Computed values

La2MoO6 (#121), under an applied pressure of 12 GPa
functional: r²SCANh
computed smallest direct gap: 4.746 eV
median energy of the optical transitions: 9.422 eV
measured: La2MoO6 (I-42m) at ambient pressure: band gap = 3.65 eV (powder, absorption edge from reflection spectrum)

Li3AgLu4S8 (#164)
functional: HSE
computed band gap: 2.5 eV

Fe5CoPd2Ni2 (P4/mmm), +1% biaxial strain in the (001) plane
functional: r²SCAN
density of states within about 0.2 eV of the Fermi level: 0.658 states/eV per atom
spin polarisation near the Fermi level: -59.91 %
largest spin moment on one atom: 3.284 μB
energy relative to the unstrained cell: 0.916 meV/atom
mean in-plane stress, positive in tension: 1.322 GPa

NbNi (#51), uniaxial strain ε = +2.4% along [001]
functional: DFT-LDA
density of states within about 0.2 eV of the Fermi level: 1.058 states/eV per atom
mean Fermi velocity: 3.031 10⁵ m/s

ReCu2Zn (#123)
functional: r²SCAN
remark: doubtful: it includes the strain energy of another functional's geometry
energy of formation: 0.1 eV/atom

HfTa3V4 (Cmmm)
functional: MACE-MPA-0 (machine-learned potential)
energy of formation: 0.1 eV/atom

tin sesquiselenide (#148)
functional: r²SCAN
density of states within about 0.2 eV of the Fermi level: 0.289 states/eV per atom

orpiment (arsenic(III) sulfide), +2% isotropic strain within the (010) plane
functional: HSE06+D3(BJ)
computed band gap: 2.8 eV
measured: unstrained As2S3 (monoclinic alpha (orpiment), P21/c): band gap = 2.7 eV (optical absorption)

TaWCSi (#160)
functional: MACE-MPA-0 (machine-learned potential)
elastic constant C44: 39.65 GPa
Poisson's ratio (Hill average): 0.350
longitudinal speed of sound in a polycrystal: 4.380 km/s
transverse speed of sound in a polycrystal: 2.105 km/s
elastic Debye temperature: 296.9 K

Pb2ScBiO6 (#225)
functional: DD-r²SCANH
computed band gap: 3.9 eV

CsNa2P (#166), keeping the CsNa2As lattice
functional: GGA-PBEsol
remark: doubtful: the gap is so narrow that the bands may be inverted
hole mass (harmonic mean over directions): 0.215 m_e

Cd2Hg3Se2TeS2 (#6), under an applied pressure of 1.5 GPa
functional: r²SCAN
computed band gap: 0.0 eV

Co3PtPdNi7 (#47)
functional: SevenNet-l3i5 (machine-learned potential)
shear modulus (Hill average): 84.59 GPa
Young's modulus (Hill average): 224.4 GPa
Poisson's ratio (Hill average): 0.326
longitudinal speed of sound in a polycrystal: 5.602 km/s
transverse speed of sound in a polycrystal: 2.844 km/s
elastic Debye temperature: 417.2 K

Sr2ScNbO6 (I4/m)
functional: vdW-DF2
remark: doubtful
mean electron mass: 0.84 m_e

MoFe3 (#221)
functional: r²SCAN
remark: doubtful
energy of formation: 0.4 eV/atom

MnSnSe4 (#10), ↑↑↓↓
functional: DFT-LDA
density of states within about 0.4 eV of the Fermi level: 0.499 states/eV per atom
largest spin moment on one atom: 2.421 μB